titanium silicon carbide MAX phase / r2SCAN / volume 12.0 Å³ per atom [observed: volume 12.06 Å³/atom (diffraction)]
GaAl4Cr2V5O18 (P-1), (001) surface / r2SCAN / r2SCAN molecular adsorption energy of H₂ -0.30 eV
tetragonal ZrSn₂O₆ (P4₂/mnm) / HSE06 / volume 12.3 Å³ per atom
lanthanum orthoferrite (LaFeO₃), (100) slab / r2SCAN+U+rVV10 / surface energy per unit area 1.45 J m-2